DFT results

According to DFT (r2SCAN), CuMgSe2 in P-6m2 has an electronic density of states near the Fermi level (within about 0.2 eV) of 0.422 states/eV per atom and a ⟨v_F⟩ of 3.908 10⁵ m/s.
At the DFT-PBEsol level, TiScO3 in Pmn2_1 shows a heat of formation of -3.24 eV atom⁻¹.
According to DFT-PBEsol, PdNiCo2Fe in P1 has a V/N of 11.5 A^3/atom.
According to DFT (r2SCAN), ordered Ta0.5Nb0.5N in Cm (under an applied pressure of 12 GPa) has a V/N of 12.5 A^3/atom.
According to DFT (r2SCAN), CoS in I4/m has a V/N of 13.7 A^3/atom. Experiment gives CoS (P63/mmc) a volume of 12.66 Å³/atom (diffraction).
According to DFT-PBEsol, Co2FeB in Pnma (under biaxial strain of +0.5% in the (100) plane) has a distance from Co to its farthest first-shell neighbor of 2.032 Å and a strain perpendicular to the (100) plane of -0.704 %.
According to DFT-PBEsol, FeNa2Br4 in Cmmm (spin spiral, turn angle 120°) (remark: doubtful) has an energy referenced to the calculation started from parallel spins of 30.32 meV per Fe atom.
According to DFT (r2SCAN), PSe2 in R-3m has an electronic density of states near the Fermi level (within about 0.2 eV) of 0.437 states/eV per atom.
At the DFT-PBEsol level, Zn2GaMg in Pmma shows a V/N of 16.3 A^3/atom.
According to hybrid DFT (HSE06), a free-standing 2D crystal of ordered W0.5Mo0.5S1.5Se0.5 (uniaxial strain ε_yy = +2%, y in-plane and ⊥ shortest lattice vector) has a lattice constant a of 3.172 Å, a unit cell dimension b of 5.627 Å, an avg. NN distance r_NN of 2.414 Å, a thickness t measured between outermost atomic centres of 3.239 Å, a shortest center-to-vertex distance in the W coordination polyhedron of 2.395 Å and a distance from W to its farthest first-shell neighbor of 2.531 Å.
At the DFT (LDA) level, Al5PtAgRh in P3m1 shows a calculated VBM–CBM gap of 0.00 eV.
At the hybrid DFT (HSE06) level, BiRh2AsS2 in P2_1 shows a V/N of 17.7 A^3/atom.
According to LAK, SnCo7 in Fm-3m (+1.6% uniaxial deformation along [110]) (remark: doubtful) has a V/N of 13.0 A^3/atom.
According to DFT-PBEsol, VPt3 in P63/mmc has a heat of formation of -0.46 eV atom⁻¹. As measured, VPt3 (I4/mmm) has a formation enthalpy of -110 kJ/mol (direct synthesis calorimetry at 1473 K).
At the MACE-MPA-0 (machine-learned potential) level, KHBr2 in I4/mcm shows an elastic modulus C44 of 4.56 GPa, a polycrystalline Poisson's ratio ν (Hill average) of 0.261, a longitudinal acoustic velocity (polycrystalline average) of 2.737 km/s, a transverse sound velocity v_t of the polycrystalline aggregate of 1.558 km/s and a Debye temperature from elastic constants of 167.8 K.
According to hybrid DFT (HSE06), Ga7P4As3 in R3m has a calculated direct band gap of 1.839 eV.
According to DFT (LDA), ordered Mg0.4Zn0.6S0.8Se0.2 in Imm2 has an electron band mass of 0.18 mₑ.
At the OFR2 level, CrTa4ZrB6 in P2/m shows an electronic density of states near the Fermi level (within about 0.4 eV) of 0.287 states/eV per atom.
According to DFT (r2SCAN), GaAlO3 in R3c has a heat of formation of -2.73 eV atom⁻¹.
At the HSE06+D3 level, W3S2Se2Te2 in P3m1 (under an applied pressure of 0.5 GPa) shows an electron band mass of 0.54 mₑ.
According to PET-MAD-S 1.6 (machine-learned potential), MoNb2SiGe5 in C2 has a heat of formation of -0.27 eV atom⁻¹.
At the DFT-PBEsol level, CoZrLiSi in P4/nmm shows a V/N of 13.3 A^3/atom.
According to DFT (r2SCAN), PdNi2Co3FeMn in C2/c has a heat of formation of -0.07 eV atom⁻¹.
At the MS-PBEl level, Ag2AsOF5 in Imm2 shows an electron band mass of 0.58 mₑ.